Q: What does DFT-HSE06 give for KNa2PO4 in Pmn21?
A: The calculated band-gap energy is 6.10 eV.

Task: estimate the DFT-r2SCAN result for rhombohedral KB4O6F in R3.
Answer: ρ_calc 1.64 g/cm^3, formation energy ΔE_cp relative to the most competing phases 22 meV/atom and E_coh 6.27 eV/atom

Q: What does optB86b-vdW give for rhombohedral In3Ga2Cl7 in R3?
A: The ρ_calc is 3.32 g/cm^3 and the formation energy ΔE_cp relative to the most competing phases is 30 meV/atom.

Task: estimate the r2SCAN+D4 result for Zn2NCl in I-42d.
Answer: net spin moment 0.00 μB/atom

Task: estimate the r2SCAN+rVV10 result for tetragonal CsBrF2 in I4/mcm.
Answer: volume 23.8 Å3/atom

Q: What does r2SCAN+rVV10 give for ScRu2 in P63/mmc?
A: The volume is 16.0 Å3/atom.

Q: What does DFT-PBEsol give for cubic LiCaPd2H6 in Fm-3m?
A: The ρ_calc is 4.80 g/cm^3 and the density of states at the Fermi level is 0.11 per eV per atom.

Q: What does DFT-r2SCAN give for LiSc3O4 in I4/mmm?
A: The root mean square Fermi velocity is 6.03 10⁵ m/s.

Q: What does DFT-r2SCAN give for monoclinic Li3GaAl2O6 in C2/m?
A: The formation energy from the elements is -2.70 eV/atom.

Task: estimate the Boltzmann equation in PET-MAD, on a structure that the potential relaxed and DFT didn't result for trigonal MgAl2S4 in P-3m1 (temperature: 300).
Answer: mean lattice thermal conductivity κ_L at 300 K (BTE, machine learning potential) 16.79 W m⁻¹ K⁻¹, mean lattice contribution to the thermal conductivity at 300 K with all elements monoisotopic (Boltzmann equation, machine-learnt potential) 17.00 W m⁻¹ K⁻¹, average phonon linewidth-to-frequency ratio at 300 K from the Boltzmann transport equation with a machine-learned interatomic potential 1.0 %, κ_C/(κ_P + κ_C) at 300 K (phonon BTE, ML potential) 1 %, τ_4ph⁻¹/τ_tot⁻¹ for heat-carrying phonons at T = 300 K (machine-learned potential, Boltzmann equation) 5 % and Λ at κ_cum/κ_L = 0.5 (MLP-based phonon BTE, 300 K) 55.3 nm

Task: estimate the r2SCAN+rVV10 with independent particles and HSE06's gap, at long wavelengths result for monoclinic Li4CaSn4Te7 in P2_1/m.
Answer: long-wavelength birefringence in the independent-particle approximation 0.257 and index of refraction n(λ → ∞) at the independent-particle level 4.24

Q: What does r2SCAN, on the structure from r2SCAN+rVV10 give for orthorhombic Rb3TaO4 in Cmc2_1?
A: The r2SCAN electronic dielectric constant ε_∞ is 2.58.

Task: estimate the r2SCAN with independent particles and HSE06's gap, at long wavelengths result for orthorhombic HgTeO3 in Pnma.
Answer: long-wavelength birefringence in the independent-particle approximation 0.038 and index of refraction n(λ → ∞) at the independent-particle level 2.15

Task: estimate the r2SCAN+rVV10 result for BaAuSb in P63/mmc.
Answer: net spin moment 0.00 μB/atom

Task: estimate the DFT-r2SCAN result for Sr2TiO4 in P4/mmm.
Answer: volume 13.7 Å3/atom
Experiment gives Sr2TiO4 (I4/mmm) a volume of 13.58 Å³/atom (diffraction).

Task: estimate the r2SCAN+rVV10 result for monoclinic Na2TiO3 in C2/c.
Answer: ρ_calc 3.00 g/cm^3, formation energy ΔE_cp relative to the most competing phases 13 meV/atom and E_coh 5.31 eV/atom
Experiment gives Na2TiO3 (phase not stated) a density of 3.19 g/cm³.